Computed values

Compound  Symmetry  Case  Functional  Calculated energy band gap [eV]  experiment
Mg4Pt2Ag  R-3m  -2.4% biaxial strain in the (0001) plane, other dimensions held  HSE06  0.00  -
CsCdTlP2  C2/m  -  TASK  0.76  -
SrInAlS4  P4/nbm  lattice parameters set to SrGaAlS4 values  GW (G₀W₀@r2SCAN)  4.36  -
ordered GaAs0.4Sb0.6  I-4m2  +0.8% uniaxial strain parallel to [110]  r2SCANh  0.76  -
ordered Sc0.75In0.25N  C2/c  -  r²SCAN  1.44  -
PtNiAg2Al6  Amm2  -  HISS  0.00  -
SrSb2O4  R-3m  -  M08-HX  4.91  -
LuAlB2O6  R-3  +0.8% biaxial strain in the (0001) plane  LDA  5.59  -
TiZnCd2  P4/mmm  -  HSE06  0.00  -
SrZrN2  R-3m  -  GW (G₀W₀@HSE06)  1.09  -
Ni2Cu7  P-31m  -  HSE06  0.00  -
Pd4In3Sn3  P2/c  -  HISS  0.00  -
CaV2O6  P4/mmm  -  HSE06  1.02  -
N  P-1  -0.75% uniaxial strain parallel to [010]  r2SCAN+D3(BJ)  7.32  N2 (Pa-3): optical gap 8.5 eV (film, 6 K, VUV absorption)
Mg7Zn  P-6m2  -0.5% uniaxial strain along [1-100]  HSE06  0.00  -
Pb2CdSnS4  R-3m  -  r²SCAN  0.62  -